Calculated properties

Calculations on CsVOCl₄ [C2] with PBEsol (remark: doubtful) yield a static relative permittivity of 6.8.
Calculations on AlBN₂ [Cm] (+0.75% biaxial strain in the (001) plane) with LDA yield an elastic strain energy of 1.591 meV/atom and a direction-averaged in-plane stress σ_ip (positive for tension) of 3.969 GPa.
With MACE-MPA-0 (machine-learned potential), we obtain for Sr2ZnO2Br2 [C2/m] a mean atomic volume of 22.4 A^3/atom.
Calculations on W₃P [Pm3̄n] with PBEsol yield a mean atomic volume of 14.5 A^3/atom.
With PBEsol+SOC, we obtain for WRuCoNi [Pmmm] (+3% biaxial strain in the (001) plane) a magnetization M of 0.16 μ_B/atom.
Calculations on TaTe₄ [P4/mcc] with PBEsol yield an isotropic shear modulus μ (Hill approximation) of 20.85 GPa, a polycrystalline Young's modulus (Hill) of 53.09 GPa, an elastic modulus C11 of 85.95 GPa, an elastic modulus C12 of 20.53 GPa, an elastic modulus C13 of 12.37 GPa and an elastic modulus C33 of 88.52 GPa.
With HSE06, we obtain for NaC [Immm] a mean atomic volume of 17.8 A^3/atom. In experiments on NaC (Immm), the volume is 18.05 Å³/atom (diffraction).
Calculations on Co₂AlSi₂ [P3̄m1] (+2% biaxial strain in the (0001) plane) with r2SCAN yield a cell length a of 3.971 Å, a length of lattice vector c of 4.542 Å, a crystallographic density D_x of 5.381 g/cm^3, an average distance from each atom to its closest neighbor of 2.271 Å, a shortest Al–neighbor distance in the first coordination shell of 2.404 Å and a maximum first-shell Al–neighbour separation r_max of 2.404 Å.
Calculations on Ba4CuPdO6 [C2/m] with HSE06 yield a mean atomic volume of 17.2 A^3/atom.
With r2SCAN0, we obtain for Mg₂Al₂S₂Se₃ [P3̄m1] (-3% uniaxial strain along [1-100]) a theoretical VBM–CBM gap of 3.04 eV.
Calculations on Ni₂In₃ [P3̄m1] (-1% biaxial strain in the (11-20) plane) with PET-OMAD-S (machine-learned potential) yield a lowest Γ-point phonon frequency excluding acoustic modes (imaginary reported as negative) of 109.0 cm-1.
Calculations on PbB2HfS6 [R-3] with HSE06 yield an E_f of -0.78 eV/atom.